[PET-OMat-S (machine-learned potential)] Zr-Co-Au compound Zr₂Co₂Au in Immm: Hill shear modulus = 34.56 GPa, E_Hill = 96.19 GPa, ν_VRH = 0.392, polycrystalline longitudinal sound velocity = 4.409 km/s, transverse acoustic velocity vT in polycrystalline form = 1.861 km/s, elastic Debye temperature θD = 245.8 K
[DFT-PBEsol] rock-salt RbF in Fm-3m, under uniaxial strain of -1% in the [001] direction (remark: without LO-TO splitting): highest Γ-point phonon frequency = 164 cm-1; vs measured: unstrained RbF (Fm-3m): highest zone-centre phonon 156 cm⁻¹ (far-infrared reflection)